DFT results

Q: What does DFT (PBEsol) give for In₂ScAlN₄ [Pm] (+3% equibiaxial strain in (100), other strain components zero)?
A: The mean distance to the nearest neighbour is 2.034 Å, the shortest distance from Al to its first shell of neighbours is 1.928 Å and the longest distance from Al to its first shell of neighbours is 2.050 Å.

Q: What does r2SCAN meta-GGA give for A15 Nb3Al [Pm-3n]?
A: The formation energy is -0.23 eV per atom.
Experiment gives it a formation enthalpy of -77 kJ/mol (powder, 298 K, Knudsen effusion vapour pressure).

Task: estimate the DFT (PBE) result for cubic SrTiO₃ (at a pressure of 3 GPa).
Answer: shear modulus (Hill average) 114.0 GPa, Young's modulus (Hill average) 283.2 GPa, elastic constant C11 337.9 GPa, elastic constant C12 105.6 GPa and elastic constant C44 112.6 GPa
In the lab, SrTiO3 (Pm-3m) at ambient pressure shows a Young's modulus of 285 GPa and a C12 of 102.5 GPa (single crystal, 293 K, ultrasonic). In the lab, SrTiO3 (cubic perovskite, Pm-3m) at ambient pressure shows a shear modulus of 117 GPa. In the lab, SrTiO3 (cubic, Pm-3m) at ambient pressure shows a C11 of 318.1 GPa (single crystal) and a C44 of 127 GPa.

Task: estimate the Tersoff (force field) result for 3C-SiC [F-43m] ((001) in-plane biaxial strain of +0.5%).
Answer: energy relative to the unstrained cell 0.765 meV/atom and mean in-plane stress, positive in tension 2.414 GPa

Task: estimate the revPBE result for Pb₂TiSnO₆ [Fm-3m] (remark: doubtful: it includes the strain energy of another functional's geometry).
Answer: formation energy -1.64 eV per atom

Task: estimate the DFT (PBEsol) result for Al2Cu [P-3m1] (+2% biaxial strain in the (0001) plane, other dimensions held).
Answer: calculated band gap 0.00 eV
Experimentally, unstrained Al2Cu (Al2Cu type, I4/mcm) has a band gap of 0 eV (a metal, no gap).

Q: What does r2SCAN meta-GGA give for HfNbCN [R3m] (+1.5% strain applied along the [1-100] axis)?
A: The volume is 11.6 Å³ per atom.

Q: What does MACE-MPA-0 (machine-learned potential) give for Cs2O [P63/mmc]?
A: The volume is 32.0 Å³ per atom.
In experiments on Cs2O (R-3m), the volume is 33.10 Å³/atom (diffraction).

Task: estimate the GFN1-xTB (tight binding) result for ordered Ga₁.₅Al₀.₅O₃ [Cm] ((001) in-plane biaxial strain of -1.6%).
Answer: energy relative to the unstrained cell 4.453 meV/atom and mean in-plane stress, positive in tension -4.090 GPa

Task: estimate the PBE+U result for Li₄V₅Cr₃O₁₆ [Cm].
Answer: formation energy -2.46 eV per atom

Task: estimate the PET-OMat-S+D3(BJ) (machine-learned potential) result for a nanosheet of PbSn₃O₄ (+2.4% uniaxial strain along the shortest lattice vector).
Answer: energy relative to the unstrained cell 0.804 meV/atom and uniaxial stress, positive in tension 0.294 N/m

Task: estimate the DFT (PBEsol) result for Sn₂P [I4₁/amd].
Answer: density of states within about 0.2 eV of the Fermi level 0.378 states/eV per atom

Task: estimate the MACE-MPA-0 (machine-learned potential) result for CrZnTe₂ [R-3m] (remark: not the ground state).
Answer: volume 23.8 Å³ per atom

Task: estimate the r2SCAN meta-GGA result for TaWC2 [Pmm2].
Answer: volume 11.0 Å³ per atom

Q: What does rev-vdW-DF2 give for YAlBN₃ [Cmcm]?
A: The formation energy is -0.97 eV per atom.

Q: What does SevenNet-0 (machine-learned potential) give for Al₃BN₄ [P3m1]?
A: The volume is 9.5 Å³ per atom.

Task: estimate the DFT (PBE) result for Sr3Mn2P4 [C2/c].
Answer: lattice constant a 12.58 Å, lattice constant b 10.03 Å, lattice constant c 6.847 Å and β of the conventional cell 99.90 °

Task: estimate the DFT (PBE) result for SnSi5C4Ge2 [P3m1].
Answer: volume 14.6 Å³ per atom

Task: estimate the RPBE result for Sn₂HfTiO₆ [I4mm] (at a pressure of 12 GPa).
Answer: volume 12.8 Å³ per atom

Q: What does DFT (PBE) give for V2MnCoAs2 [R3m] (-1.5% biaxial strain in the (11-20) plane)?
A: The lattice constant a is 3.889 Å, the lattice constant c is 18.73 Å, the density is 7.323 g/cm³, the mean distance to the nearest neighbour is 2.330 Å, the shortest distance from Mn to its first shell of neighbours is 2.262 Å and the longest distance from Mn to its first shell of neighbours is 2.419 Å.

Q: What does MACE-MPA-0 (machine-learned potential) give for MgZn2S3 [Cc]?
A: The formation energy is -1.01 eV per atom.

Q: What does MACE-MPA-0 (machine-learned potential) give for Li3TlTe3 [Pm-3m] (+0.5% biaxial strain in the (111) plane)?
A: The volume is 32.0 Å³ per atom.

Q: What does HSE06@PBE give for AlF₃ [Pm-3m] (+3% strain applied along the [001] axis)?
A: The calculated smallest direct gap is 10.44 eV.
In experiments on unstrained AlF3 (R-3c), the band gap is 11.0 eV (approximate value).

Task: estimate the HSE06@PBE result for InAl₂Sb₃ [P3m1] (at a pressure of 1.5 GPa).
Answer: calculated smallest direct gap 1.546 eV

Task: estimate the rVV10 result for Ga2NBr [P-6m2].
Answer: hole mass (harmonic mean over directions) 1.489 m_e

Task: estimate the DFT (PBEsol) result for ordered Li₀.₈Na₀.₂F [I4/mmm].
Answer: mean electron effective mass 0.83 electron masses

Q: What does DFT (PBE) give for Mg₂CdZnS₄ [I-42m] ((001) in-plane biaxial strain of +1.2%)?
A: The static dielectric constant is 8.2.

Task: estimate the MACE-MPA-0 (machine-learned potential) result for NbCr₂Si₆ [C222] (remark: without LO-TO splitting).
Answer: highest zone-center phonon frequency 419 cm⁻¹

Q: What does HSE06@PBE give for Sn₂GeSiO₈ [P-4m2]?
A: The calculated band gap is 4.40 eV.

Q: What does LAK give for HTaO3 [R-3c]?
A: The calculated band gap is 3.07 eV.
As measured, HTaO3 (phase not stated) has an optical gap of 4.7 eV (powder, described as N-doped, UV-vis diffuse reflectance).

Task: estimate the HSE06@PBE result for Ga₅AlAs₆ [P-4m2] (at a pressure of 6 GPa).
Answer: calculated band gap 1.88 eV

Task: estimate the PBE+D3(BJ) result for VPt₂Se₄Te₂ [P-3m1].
Answer: density of states within about 0.2 eV of the Fermi level 0.501 states/eV per atom, spin polarisation near the Fermi level 68.68 % and largest spin moment on one atom 1.651 μB